Calculated properties

According to SevenNet-0 (machine-learned potential), bcc Nb (at 10 GPa) has an average volume per atom of 17 A^3/atom. Measurements on Nb (Im-3m) at ambient pressure find a volume of 18.07 Å³/atom (diffraction).